Calculated properties

| Formula | Space group | Theory | V/N [Å³ per atom] | measured |
|---|---|---|---|---|
| BaCaAs | I4/mmm | r²SCAN+rVV10 | 32.0 | - |
| C12H14Cl6N2Pu | P-1 | r²SCAN+rVV10 | 12.9 | - |
| Fe2Al | Cmcm | DFT-r2SCAN | 12.4 | - |
| Ta3Mn2Fe | P4/mmm | DFT-r2SCAN | 14.2 | - |
| ZrTi2Pd4As4 | Pm | DFT-r2SCAN | 17.2 | - |
| Mg4Ga2Al | P-1 | DFT-r2SCAN | 19.8 | - |
| BaMg9Ga3 | C2/m | DFT-r2SCAN | 22.6 | - |
| BaSnSeS | P63mc | r²SCAN+rVV10 | 33.1 | - |
| Ca6Ag16P | Im-3m | DFT-r2SCAN | 21.4 | - |
| ordered Ba0.5Ca0.5Pt5 | Pmmm | DFT-r2SCAN | 18.8 | - |
| calcium manganese diphosphate | P-1 | r²SCAN+U | 11.8 | volume 11.81 Å³/atom (diffraction) |
| Ca5MgGa4 | P4/mmm | DFT-r2SCAN | 25.6 | - |
| CrRh2Au | P4/mmm | DFT-r2SCAN | 14.5 | - |
| LaFe9Ge4 | I4/mcm | DFT-r2SCAN | 14.5 | - |
| KCaAt3 | Cmcm | r²SCAN+rVV10 | 42.6 | - |
| Y5In2Bi2 | Cmce | r²SCAN+rVV10 | 29.1 | - |